First-principles data

PBEsol run on chalcopyrite InGaP2 finished: formation enthalpy = -0.30 eV per atom
MACE-MPA-0 (machine-learned potential) run on CuAgGe2N2O2 in Pm finished: volume = 14.8 Å³ per atom
r2SCAN+rVV10 run on Re3S3Se2Te in Cm finished: calculated energy band gap = 0.00 eV
GFN1-xTB (tight binding) run on body-centered cubic niobium finished: volume = 19.0 Å³ per atom [experimental value: volume = 18.07 Å³/atom (diffraction)]
PET-MAD-S 1.6 (machine-learned potential) run on Cu10InSn in C2/m (remark: without LO-TO splitting) finished: ω_max(Γ) = 230 cm^-1
PBEsol run on Sc2Te3 in R-3c finished: stiffness matrix element C33 = 85.98 GPa, stiffness matrix element C44 = 32.88 GPa, isotropic Poisson ratio (VRH) = 0.295, longitudinal sound speed in the polycrystalline material = 3.960 km/s, transverse elastic wave velocity in the polycrystal = 2.135 km/s, θD^el = 230.6 K
MACE-MPA-0 (machine-learned potential) run on Ni2SnSb in R-3m finished: stiffness matrix element C11 = 127.9 GPa, stiffness matrix element C12 = 81.44 GPa, stiffness matrix element C13 = 85.71 GPa, stiffness matrix element C33 = 77.82 GPa, stiffness matrix element C44 = 20.01 GPa
r2SCAN run on Ru4Zn2SnGe in P4/mmm finished: bulk resistivity at room temperature = 16.5 uOhm cm
r2SCAN run on ScIn2Te2S2 in Cm (remark: without LO-TO splitting) finished: ω_max(Γ) = 265 cm^-1
r2SCAN run on YCo2BSi in I4mm, in the ScCo2BSi lattice finished: average DOS within approximately ±0.2 eV of the Fermi level = 0.346 states/eV per atom, orientationally averaged unscreened plasma frequency = 5.062 eV, ħω_p,ab = 4.220 eV, free-carrier plasma energy in the c direction = 6.423 eV, orientation-averaged ρλ product = 11.31 10⁻¹⁶ Ω m², in-plane ρλ product = 15.18 10⁻¹⁶ Ω m²
MACE-MPA-0 (machine-learned potential) run on TiNb3C2P2 in P3m1 finished: frequency of the lowest Γ-point optical mode (negative values denote imaginary frequencies) = 109.0 cm^-1
PBEsol run on SrZnGa in P63/mmc finished: calculated energy band gap = 0.00 eV
r2SCAN run on GaAl5As6 in Pmm2 finished: modulus of rigidity (Hill average) = 45.53 GPa, Hill-averaged Young's modulus = 113.8 GPa, isotropic Poisson ratio (VRH) = 0.250, Vickers hardness HV from an empirical formula = 6.876 GPa, longitudinal sound speed in the polycrystalline material = 5.872 km/s
HSE06 run on Li4Mg2ZnCdAs4 in I-42m finished: formation enthalpy = -0.73 eV per atom
PBEsol run on InAl4P2Sb3 in R3m finished: volume = 26.4 Å³ per atom
r2SCAN run on Cs4BaSr3Bi4 in I-42m, +1.6% (001) biaxial strain (remark: without LO-TO splitting) finished: ω_max(Γ) = 131 cm^-1
r2SCAN run on Au2SiSe3 in Cmc21 (remark: without LO-TO splitting) finished: ω_max(Γ) = 433 cm^-1
HSE06 run on GaAl2Sb3 in P31m finished: calculated energy band gap = 1.15 eV
rVV10 run on Sc4Te3 in R-3m (remark: without LO-TO splitting) finished: ω_max(Γ) = 218 cm^-1
PET-OMAD-S+D3(BJ) (machine-learned potential) run on Mg4Cd2Te3S3 in P1 finished: frequency of the lowest Γ-point optical mode (negative values denote imaginary frequencies) = 31.16 cm^-1
LDA run on MgScV2N in P4/mmm finished: volume = 13.5 Å³ per atom
PBEsol run on Ca4BiSe2I in I4/mmm (remark: doubtful) finished: mean electronic dielectric constant ε∞ = 7.688, polarization-averaged long-wavelength refractive index = 2.773
LDA run on SrPdAs in P63/mmc finished: average DOS within approximately ±0.2 eV of the Fermi level = 0.743 states/eV per atom
PBEsol+D3(BJ) run on Rb2PBr5 in I4mm finished: formation enthalpy = -1.33 eV per atom